Simulation summary

[evGW0 from r2SCAN] rock salt RbCl (Fm-3m): Eg^dir (evGW₀) = 8.68 eV [experimental value: band gap = 8.29 eV]
[DFT (r2SCAN)] YIr3Si2 (Imma): heat of formation = -1.04 eV per atom
[r2SCAN+rVV10] AcCoBr (P-3m1): heat of formation = -1.00 eV per atom
[DFT (r2SCAN)] VWPt2 (Pmm2): V/N = 14.7 Å³ per atom
[the RPA on the volume (on PBEsol's orbitals)] 3C-SiC: equilibrium volume V0 within the random phase approximation (RPA) = 10.44 Å³ per atom [experimental value: volume = 10.35 Å³/atom (diffraction)]
[DFT (r2SCAN)] Cs2Hg5Br2Cl10 (C2/m): net magnetic moment μ = 0.00 μ_B/atom
[DFT (r2SCAN)] RbMnFeS3 (Pnna): net magnetic moment μ = 0.00 μ_B/atom
[hybrid DFT (HSE06)] Li3Mn2ZnAs3 (P3m1): calculated smallest valence-to-conduction band separation at the same k-point = 2.14 eV
[HSEsol] Cu2BH3S4 (P1): calculated smallest valence-to-conduction band separation at the same k-point = 3.57 eV, ρ = 3.42 g cm⁻³, decomposition energy (negative if stable) = 6 meV per atom
[DFT-PBE] Mg2CdP2 (P3m1): V/N = 20.3 Å³ per atom
[DFT (r2SCAN)] LuFe5Al7 (Imm2): net magnetic moment μ = 0.80 μ_B/atom
[DFT (r2SCAN)] KBF4 (P4/n): ρ = 2.69 g cm⁻³, decomposition energy (negative if stable) = 26 meV per atom, E_coh per atom = 4.99 eV per atom [experimental value: KBF4 (Pnma): density = 2.56 g/cm³]
[DFT (r2SCAN)] Cs2SnF6 (Fm-3m): heat of formation = -3.00 eV per atom
[hybrid DFT (HSE06)] PbZnOF2 (Cmcm): calculated band-gap energy = 4.03 eV
[optB86b-vdW] InOBr (Pmmn): layer exfoliation energy = 16.2 meV/Å^2, electron affinity (EA) of the free-standing layer = 4.94 eV
[r2SCAN+rVV10] AgPb2BiSe4 (Cmmm): compression modulus = 56 GPa
[a learned potential, on a structure that the potential relaxed and DFT didn't] Na3MgNbO5 (P1): volume of the MLFF-optimized structure without DFT optimization = 11.56 Å³ per atom, MLIP formation energy (MLIP-relaxed structure, no DFT relaxation) = -2.479 eV per atom, MLIP energy above competing phases (MLIP-relaxed structure, no DFT relaxation) = 108 meV per atom
[DFT (r2SCAN)] K3Sc4S8 (R-3m): net magnetic moment μ = 0.00 μ_B/atom
[DFT (r2SCAN)] CsFeF3 (Cm): heat of formation = -2.65 eV per atom
[DFT (r2SCAN)] Th3Os3Ir4B2 (R3m): compression modulus = 234 GPa
[hybrid DFT (HSE06)] AuGaTe2 (I-42m): calculated band-gap energy = 1.17 eV
[r2SCAN+U] Lu4V3TcO14 (R-3m): ρ = 7.89 g cm⁻³
[r2SCAN+U] Na2MnF5 (P4/mmm): V/N = 14.8 Å³ per atom
[DFT (r2SCAN)] NbReO4 (I41md): V/N = 11.3 Å³ per atom
[DFT (r2SCAN)] LuHf2N2 (P-3m1): net magnetic moment μ = 0.09 μ_B/atom
[DFT (r2SCAN)] ottemannite (Sn2S3) (Pnma): V/N = 24.9 Å³ per atom [experimental value: volume = 23.28 Å³/atom (diffraction)]
[r2SCAN+rVV10] CrO3 (Ama2): heat of formation = -1.66 eV per atom [experimental value: formation enthalpy = -589.5 kJ/mol (orthorhombic, 298 K)]
[hybrid DFT (HSE06)] BaCaCdP2 (Cmc21): V/N = 26.6 Å³ per atom
[r2SCAN+rVV10] CsOsO3F3 (R3): V/N = 16.8 Å³ per atom
[hybrid DFT (HSE06)] half-Heusler TaIrSn: calculated smallest valence-to-conduction band separation at the same k-point = 2.34 eV, ρ = 13.87 g cm⁻³ [experimental value: smallest direct gap = 2.4 eV (powder, diffuse reflectance)]
[hybrid DFT (HSE06)] EuO (Fm-3m): largest local moment = 6.78 μB, saturation magnetic polarisation Js = 2.43 T, energy of the lowest non-ferromagnetic order relative to the ferromagnetic state = 13 meV per magnetic atom [experimental value: ordered moment = 6.9 μB (rock salt, for Eu), saturation magnetisation = 2.4 T (NaCl type, approximate)]
[DFT (r2SCAN)] Ce3Ni7Al13Ge6 (R3m): calculated band-gap energy = 0.00 eV